Simulation summary

PBEsol predicts that rhombohedral ZnMg3STe3 [R3m] has an elastic constant C13 of 28.48 GPa, an elastic constant C33 of 68.84 GPa, an elastic constant C44 of 13.34 GPa, a VRH Poisson's ratio of 0.346, a longitudinal sound speed in the polycrystalline material of 4.001 km/s and a polycrystalline transverse sound velocity of 1.940 km/s.

MACE-MPA-0 (machine-learned potential) predicts that Al2LaCu [F-43m] (remark: doubtful: the cell is unstable against strain in DFT) has an elastic constant C11 of 104.4 GPa, an elastic constant C12 of 49.74 GPa and an elastic constant C44 of -34.08 GPa.

PET-OMat-S (machine-learned potential) predicts that tetragonal Fe8Co [I4/mmm] has a mean atomic volume of 10.7 Å³ per atom.

MACE-MPA-0 (machine-learned potential) gives tetragonal TaTiGe [I4/mmm] (remark: without LO-TO splitting) a highest optical phonon frequency at Γ of 247 cm-1.

vdW-DF2 gives monoclinic MgB2O4 [C2/c] a mean atomic volume of 8.2 Å³ per atom.

r²SCAN+D3(BJ) gives trigonal Sn2ZrS5Se [P3m1] (+1.6% biaxial strain parallel to (0001), zero out-of-plane strain) a computed smallest direct gap of 1.622 eV.

r²SCAN predicts that rhombohedral Zn4Cd2MgO7 [R3m] has a computed band-gap energy of 0.62 eV.

PBEsol predicts that hexagonal Nb4MoN5 [P-6m2] has a lowest Γ-point phonon frequency excluding acoustic modes (imaginary reported as negative) of 111.6 cm-1, a phonon-limited basal-plane resistivity at 300 K of 39.44 μΩ-cm, a c-axis ρ_e-ph at 300 K of 54.73 μΩ-cm, a total EPC strength λ of 0.518 and a conduction-electron mean free path at 300 K of 9.007 nm.

r²SCAN gives cubic TiZnF6 [Fm-3m] ((001) biaxial strain, ε = +3%) a strain energy of 15.83 meV atom⁻¹ and an average in-plane normal stress (+ tensile, − compressive) of 5.221 GPa.

HSE06 gives BaCuAgGeS3Se [P1] a computed smallest direct gap of 2.012 eV.

MACE-MPA-0 (machine-learned potential) predicts that tetragonal TaNaKRbSe4 [I-4] (remark: doubtful: the cell and its end members may not have kept one structure) has an E_mix (ref. RbNa2TaSe4 and RbK2TaSe4, both I-42m) of -5.483 meV atom⁻¹.

PET-OMat-S+D3(BJ) (machine-learned potential) gives HP1-SiS2 (+2.4% uniaxial strain parallel to [010]) a lowest Γ-point phonon frequency excluding acoustic modes (imaginary reported as negative) of 83.60 cm-1.

r²SCAN predicts that orthorhombic CaSr3S3O [Amm2] has a static relative permittivity of 12.3.

Experimentally, SiC (cubic, F-43m) has a smallest direct gap of 6.0 eV (300 K). DD-PBE0 gives 6H-SiC [P6_3mc] a computed smallest direct gap of 4.189 eV.

PBEsol predicts that triclinic Cd2SiGePAs3 [P1] has an enthalpy of formation of -0.09 eV atom⁻¹.

HISS gives trigonal In3BN3P [P3m1] ((11-20) biaxial strain, ε = -2%) a computed band-gap energy of 0.85 eV.

PET-OMat-S (machine-learned potential) gives NaCl-type SnSe (-4.5% [111] uniaxial strain, lateral dimensions fixed) a strain energy of 11.07 meV atom⁻¹ and a uniaxial stress (tension positive) of -2.901 GPa.

r²SCAN gives SrMg2P2 [P-3m1] a mass density of 2.840 g/cm3, a mean nearest-neighbour distance of 2.704 Å, an a of 4.294 Å, a unit cell dimension c of 7.256 Å and an average distance from P to its 4 nearest neighbors of 2.603 Å.

r²SCAN predicts that tetragonal Ru3GeSi2 [P4/mmm] has an enthalpy of formation of -0.50 eV atom⁻¹.

PBEsol predicts that orthorhombic Ag3As [Pmmn] has a lowest Γ-point phonon frequency excluding acoustic modes (imaginary reported as negative) of 46.12 cm-1.

HSE06 gives Sr2Ga2Al [Immm] a bulk elastic modulus of 36 GPa.

As measured, unstrained CdSe (P63mc) has a thermal conductivity of 9 W/(m K) (295 K). As measured, unstrained CdSe (hexagonal, P63mc) has a thermal conductivity of 6.9 W/(m K) (single crystal, along c). As measured, unstrained CdSe (hexagonal, point group 6mm, P63mc) has a thermal conductivity of 6.2 W/(m K) (single crystal, in the basal plane, 293 K). r²SCAN predicts that hexagonal CdSe ((11-20) biaxial strain, ε = -0.8%) has a lowest Γ-point phonon frequency excluding acoustic modes (imaginary reported as negative) of 33.02 cm-1, a mean κ_lat (T = 300 K) of 7.665 W m⁻¹ K⁻¹, a κ_lat ⊥ c at 300 K of 7.551 W m⁻¹ K⁻¹, a c-axis lattice thermal conductivity at 300 K of 7.894 W m⁻¹ K⁻¹ and a κ_l,avg (300 K, no isotope scattering) of 7.879 W m⁻¹ K⁻¹.

PET-OMAD-S+D3(BJ) (machine-learned potential) gives Sc2InYN4 [Cmmm] a VRH shear modulus G of 123.2 GPa, a VRH Young's modulus of 305.0 GPa, a VRH Poisson's ratio of 0.238, a longitudinal sound speed in the polycrystalline material of 7.705 km/s, a polycrystalline transverse sound velocity of 4.519 km/s and an elastic-constant Debye temperature T_D of 650.9 K.

HSE06 gives BaSiN2 [I-42d] (+0.8% biaxial strain in the (110) plane) a lowest Γ-point phonon frequency excluding acoustic modes (imaginary reported as negative) of 76.64 cm-1.